First-principles data

When a Pb-on-Al substitution (PbAl) (site 1 of 2) in Al₂BP₃ [P3m1] (1 in 8) is calculated with r2SCAN, the cell parameter a is 3.669 Å, the cell length c is 9.311 Å, the average bond length at the dopant site (4 nearest neighbors) is 2.600 Å and the volumetric strain based on volume per atom is 2.960 %.
We ran r2SCAN on a Si-on-P substitution (SiP) in α-LiMgP (1 in 16) and found that its cell parameter a is 5.996 Å, its average bond length at the dopant site (8 nearest neighbors) is 2.616 Å and its volumetric strain based on volume per atom is 0.965 %.
When TaFe2 [P63/mmc] is calculated with PBE, the cell parameter a is 4.786 Å and the cell length c is 7.846 Å. When it is measured, a = 4.81, c = 7.85 Å (hexagonal).
We ran PBE on CdZnGa4O8 [C2/m] and found that its cell parameter a is 10.41 Å, its cell parameter along the b axis is 6.151 Å, its cell length c is 5.995 Å, its mass density is 6.114 g/cm^3, its mean NN distance is 1.961 Å and its cell angle beta (conventional cell) is 124.2 °.
When CdZnSSe [P3m1] is calculated with PBE, the cell parameter a is 4.089 Å, the cell length c is 6.829 Å, the mass density is 4.850 g/cm^3, the mean NN distance is 2.485 Å and the average distance between Cd and its 4 nearest neighbours is 2.600 Å.
We ran r2SCAN on a Mg-on-In substitution (MgIn) (site 3 of 3) in In₃Ga₂AlSb₆ [P3m1] (1 in 9) and found that its cell parameter a is 4.474 Å, its cell length c is 22.13 Å, its average bond length at the dopant site (4 nearest neighbors) is 2.756 Å and its volumetric strain based on volume per atom is -0.635 %.
We ran PBEsol on LiCuO [I4/mmm] and found that its cell parameter a is 8.353 Å, its cell length c is 3.836 Å, its mass density is 4.293 g/cm^3, its mean NN distance is 1.869 Å and its average distance between Li and its 4 nearest neighbours is 1.986 Å. When it is measured, a = 8.514, c = 3.809 Å (diffraction).
We ran r2SCAN on K₆Si₂O₇ [P2₁/c] and found that its cell parameter a is 6.436 Å, its cell parameter along the b axis is 8.871 Å, its cell length c is 10.85 Å and its cell angle beta (conventional cell) is 124.9 °.
When In₆P₃Sb₂As [Cm] is calculated with PBEsol, the cell parameter a is 7.492 Å, the cell parameter along the b axis is 13.00 Å, the cell length c is 7.521 Å, the mass density is 5.288 g/cm^3, the mean NN distance is 2.602 Å and the cell angle beta (conventional cell) is 109.3 °.
We ran PBE on a Zn-on-Al substitution (ZnAl) (4-fold site) in Al₄GeO₈ [C2/m] (12.5% Zn) and found that its cell parameter a is 12.00 Å, its cell parameter along the b axis is 2.959 Å, its cell length c is 9.313 Å, its average bond length at the dopant site (4 nearest neighbors) is 1.927 Å and its volumetric strain based on volume per atom is 2.002 %.
When an Al-on-Si substitution (AlSi) in SiCO₄ [C222₁] (1 in 4) is calculated with PBEsol, the cell parameter a is 6.340 Å, the cell parameter along the b axis is 6.366 Å, the cell length c is 6.267 Å, the average bond length at the dopant site (4 nearest neighbors) is 1.752 Å and the volumetric strain based on volume per atom is 3.340 %.
When N substituting for O (site 2 of 6) in WMoO6 [P21/m] (8.33% N) is calculated with rev-vdW-DF2, the cell parameter a is 3.850 Å, the cell parameter along the b axis is 3.740 Å, the cell length c is 14.26 Å, the average nearest-neighbor distance at the doped site is 1.733 Å and the volumetric strain based on volume per atom is 0.709 %.
We ran PBEsol on ordered CdS₀.₅Se₀.₅ [P3m1] and found that its cell parameter a is 4.219 Å and its cell length c is 6.887 Å.
When KLaTi2O6 [P4/mmm] is calculated with r2SCAN, the cell parameter a is 3.906 Å and the cell length c is 7.839 Å.
We ran PBE on chalcopyrite AgInSe2 [I-42d] and found that its cell parameter a is 6.195 Å, its cell length c is 12.07 Å, its mass density is 5.458 g/cm^3, its mean NN distance is 2.653 Å and its average distance between Ag and its 4 nearest neighbours is 2.673 Å. In the lab, it shows a = 6.091, c = 11.712 Å (chalcopyrite) and a density of 5.81 g/cm³ (chalcopyrite, X-ray).
When CoCuGeSi [Pmc2₁] is calculated with PBEsol, the cell parameter a is 3.402 Å, the cell parameter along the b axis is 5.722 Å, the cell length c is 5.283 Å, the mass density is 7.206 g/cm^3, the mean NN distance is 2.303 Å and the minimum nearest-neighbour distance is 2.243 Å.
We ran r2SCAN on Si2CGe [P3m1] and found that its cell parameter a is 3.452 Å and its cell length c is 5.896 Å.
We ran PBE on TiVO₄ [Pmn2₁] and found that its cell parameter a is 3.749 Å, its cell parameter along the b axis is 5.949 Å, its cell length c is 8.914 Å, its mass density is 2.720 g/cm^3, its mean NN distance is 1.807 Å and its average distance between V and its 5 nearest neighbours is 1.875 Å.
When a Pb-on-In substitution (PbIn) in Y₂Sc₂InN₅ [R3m] (1 in 4) is calculated with r2SCAN, the cell parameter a is 3.337 Å, the cell length c is 40.55 Å, the average bond length at the dopant site (6 nearest neighbors) is 2.361 Å and the volumetric strain based on volume per atom is 0.493 %.
We ran LDA on ordered Ga₀.₂₅Al₀.₇₅N [P-43m] and found that its cell parameter a is 4.378 Å.
When a Sc-on-La substitution (ScLa) in KLaHf₂O₆ [I-42m] (1 in 4) is calculated with PBEsol, the cell parameter a is 5.687 Å, the cell length c is 8.198 Å, the average bond length at the dopant site (4 nearest neighbors) is 2.056 Å and the volumetric strain based on volume per atom is -1.536 %.
When a Sn-on-Al substitution (SnAl) (site 4 of 4) in ordered In₀.₅Al₀.₅P [P1] (1 in 8) is calculated with PBE, the cell parameter a is 4.098 Å, the cell parameter along the b axis is 9.086 Å, the cell length c is 10.75 Å, the average bond length at the dopant site (4 nearest neighbors) is 2.588 Å and the volumetric strain based on volume per atom is 1.981 %.
When ordered Ga₀.₇₅Al₀.₂₅P [P-4m2] is calculated with PBEsol, the cell parameter a is 3.854 Å and the cell length c is 10.87 Å.
When ordered Al₀.₅In₀.₅N [R3m] is calculated with PBEsol, the cell parameter a is 3.301 Å, the cell length c is 16.39 Å, the mass density is 5.468 g/cm^3, the mean NN distance is 1.951 Å and the minimum nearest-neighbour distance is 1.861 Å.